Q: What does PBEsol give for TiSi3C4 in P-4m2, tetragonal (-1% biaxial strain in the (001) plane)?
A: The volume is 10.8 Å³ per atom.

Q: What does PBEsol give for Zr2Ni in I4/mcm (+2.4% uniaxial strain along [100])?
A: The volume is 17.8 Å³ per atom.
When unstrained Zr2Ni (I4/mcm) is measured, the volume is 18.47 Å³/atom (diffraction).